Simulation summary

| Compound | Space group | System | Method | Mean atomic volume [A^3/atom] | measured |
|---|---|---|---|---|---|
| Zr₃₀Hf₆C₃₆O | Pm | spin-restricted | r²SCAN | 12.9 | - |
| AlHf | Fm3̄m | - | r²SCAN | 20.9 | - |
| BiMg2O4 | P2221 | - | r²SCAN | 12.7 | - |
| Ag₃SrAs₂ | P3̄m1 | - | r²SCAN+rVV10 | 21.2 | - |
| Ga₃Ta₂Zr₃ | P6₃/mcm | - | r²SCAN+rVV10 | 18.6 | - |
| MnAgF₄ | P2₁/c | - | HSE | 14.4 | - |
| CdBi₇Ge₈Te₂₀ | P3m1 | - | r²SCAN+D4 | 30.9 | - |
| Pt2HfSi | Cmcm | - | r²SCAN | 15.9 | - |
| Y8Al7SbO24 | P-1 | no spin | r²SCAN0 | 10.6 | - |
| Fe₂VB₄ | Immm | - | GGA-PBEsol | 7.7 | - |
| Ag₇BaCl₁₂ | Im3̄ | - | r²SCAN+rVV10 | 23.1 | - |
| orthorhombic silicon disulfide | Ibam | - | HSE06+D3 | 23.2 | volume = 24.65 Å³/atom (diffraction) |